Computed values

| formula | space group | system | method | remark | result | measured |
|---|---|---|---|---|---|---|
| monoclinic In$_{3}$Ga$_{2}$AlP$_{6}$ | Pm, monoclinic | neutral In-site vacancy (site 3 of 3), periodic cell with 24 atoms | r²SCAN | - | largest on-site spin moment 0.196 μB | - |
| trigonal Ba$_{5}$Cr$_{5}$O$_{14}$ | P$\bar{3}$m1, trigonal | Mo-for-Cr substitution (site 3 of 3), 1 out of 5 | TASK | not the ground state | largest on-site spin moment 3.053 μB | - |
| triclinic CrVP$_{2}$O$_{8}$F$_{2}$ | P$\bar{1}$, triclinic | - | AK13 | - | largest on-site spin moment 2.710 μB | - |
| MnAu3 | P63/mmc | (0001) surface, 9.4 Å film | GGA-PBEsol | not the ground state | largest on-site spin moment 4.212 μB | - |
| tetragonal LaCu$_{2}$O$_{4}$ | I4$_{1}$/a, tetragonal | Hg-for-Cu substitution, 1 out of 8 | HSE06 | doubtful: the cells may differ in a second way, such as a distortion that only some of them made, so their differences needn't come from the stated change | largest on-site spin moment 0.712 μB | - |
| tetragonal Ca$_{2}$NiN$_{2}$ | I4/mmm, tetragonal | - | PBEsol+SOC | - | largest on-site spin moment 0.923 μB; largest orbital moment magnitude on any atom 0.014 μB | - |
| tetragonal KNaSmNbO$_{5}$ | P4/nmm, tetragonal | - | HSE06 | - | largest on-site spin moment 4.987 μB | - |
| trigonal CrI$_{3}$ | P$\bar{3}$1m, trigonal | - | r2SCAN+D3(BJ) | - | largest on-site spin moment 3.164 μB | CrI3 (R-3): ordered moment 3 μB (for Cr, 4 K, neutron powder diffraction) |
| orthorhombic PuI$_{3}$ | Cmcm, orthorhombic | - | rVV10+U | - | largest on-site spin moment 4.894 μB | - |
| monoclinic Cs$_{4}$RhO$_{4}$ | C2/m, monoclinic | - | GGA-PBEsol | - | largest on-site spin moment 1.351 μB | - |
| NaRhF₆ (001) | No. 225 | thickness t = 12.5 Å | r²SCAN | - | largest on-site spin moment 1.116 μB | - |
| CuMoO4-III | P-1 | - | LDA | not the ground state | largest on-site spin moment 0.590 μB | - |
| cubic CrAg$_{3}$Se$_{4}$ | P$\bar{4}$3m, cubic | - | HSE06 | - | largest on-site spin moment 2.676 μB | - |
| double perovskite Sr2AlTaO6 | Fm-3m | Zn substituting for Ta, 1 in 4 | N12 | - | largest on-site spin moment 0.268 μB | - |
| tetragonal CaCoF$_{4}$ | I4$_{1}$/a, tetragonal | - | PBEsol+U | - | largest on-site spin moment 2.740 μB | - |
| monoclinic Sb$_{2}$AsS$_{2}$ | C2/m, monoclinic | Mo-for-Sb substitution (3-fold site), 1 out of 12 | r2SCAN+rVV10 | doubtful | largest on-site spin moment 2.011 μB | - |
| SrCuCo₂F₈ (100) | No. 65 | thickness t = 10.2 Å | HSE06 | - | largest on-site spin moment 2.734 μB | - |
| Co2Ge3O8 | C2/m | (100) surface, 14.3 Å film | r2SCAN+rVV10 | - | largest on-site spin moment 2.603 μB | - |
| orthorhombic RbUCuS$_{3}$ | Cmcm, orthorhombic | - | HSE12s | - | largest on-site spin moment 1.874 μB | - |
| CsCl-type PuSe | - | - | HSE06 | - | largest on-site spin moment 5.382 μB | - |
| Sr3MnN3 | P63/m | (0001) surface, 10.4 Å film | HISS | - | largest on-site spin moment 1.758 μB | - |
| AlVNb2O8 | Cm | - | HSE06 | - | largest on-site spin moment 1.827 μB | - |
| trigonal Sm$_{2}$O$_{3}$ | P$\bar{3}$m1, trigonal | - | HSE06 | - | largest on-site spin moment 4.912 μB | - |
| trigonal In$_{4}$Al$_{19}$GeAs$_{4}$Sb$_{20}$ | P3m1, trigonal | - | sX-LDA | doubtful | largest on-site spin moment 0.000 μB | - |
| cubic Ti$_{3}$In | Fm$\bar{3}$m, cubic | (110) facet, t$_{film}$ = 6.9 Å | GGA-PBEsol | doubtful: the cell's symmetry or starting geometry may have kept it from a lower structure | largest on-site spin moment 1.215 μB | - |
| monoclinic Cs$_{2}$IrF$_{2}$Br$_{4}$ | C2/m, monoclinic | - | vdW-DF-C09 | - | largest on-site spin moment 0.612 μB | - |
| CsNiC3N3S3 | P21/c | - | BEEF-vdW | - | largest on-site spin moment 1.473 μB | - |
| triclinic ZnVO$_{3}$ | P$\bar{1}$, triclinic | (001) facet, t$_{film}$ = 15.0 Å | MS1 | - | largest on-site spin moment 1.006 μB | - |
| orthorhombic Na$_{2}$AuCoO$_{4}$ | Amm2, orthorhombic | (010) facet, t$_{film}$ = 3.6 Å | HISS | not the ground state | largest on-site spin moment 1.771 μB | - |
| triclinic SnO$_{2}$ | P1, triclinic | N-for-O substitution (site 6 of 8), x_N = 12.5% | HSE06@PBE | doubtful: differences from other cells or methods may come from unequal k-meshes, smearings or other settings | largest on-site spin moment 0.320 μB | - |
| 2H-CuAlO$_{2}$ | P6$_{3}$/mmc, hexagonal | Ta-for-Cu substitution, x_Ta = 25% | r²SCAN | doubtful: differences from other cells or methods may come from unequal k-meshes, smearings or other settings | largest on-site spin moment 0.151 μB | - |
| monoclinic Zr$_{2}$VTe$_{4}$ | C2/m, monoclinic | - | HSE06 | - | largest on-site spin moment 2.483 μB | - |